According to PET-MAD-S 1.6 (machine-learned potential), Hf2Se (space group P63/mmc) has a mean atomic volume of 20.8 Å³/atom. At the PBEsol level, hexagonal SrHOF (space group #186) shows a mean atomic volume of 13.1 Å³/atom. At the r²SCAN level, rhombohedral Ag3Ru4 (space group #166) (biaxial ε_∥ = +1%, (0001) plane) shows a mean atomic volume of 15.4 Å³/atom. At the PBEsol level, Co3P2O8 (space group Cmce) shows a mean atomic volume of 9.6 Å³/atom. In the lab, Co3P2O8 (P21/c) shows a volume of 12.29 Å³/atom (diffraction). According to MACE-MPA-0 (machine-learned potential), tetragonal Ti3RuZn2 (space group #123) (uniaxial strain ε = +2% along [001]) has a mean atomic volume of 15.3 Å³/atom. At the r2SCAN-L level, orthorhombic In3S4 (space group #65) shows a mean atomic volume of 22.8 Å³/atom. Measurements on In3S4 (Fd-3m) find a volume of 22.02 Å³/atom (diffraction). At the r²SCAN level, monoclinic Sr3Hg2P4 (space group #12) (biaxial ε_∥ = +2%, (010) plane) shows a mean atomic volume of 25.6 Å³/atom. According to PBEsol, ScRhIn5 (space group P4/mmm) (-0.5% uniaxial strain along [100]) has a mean atomic volume of 21.3 Å³/atom.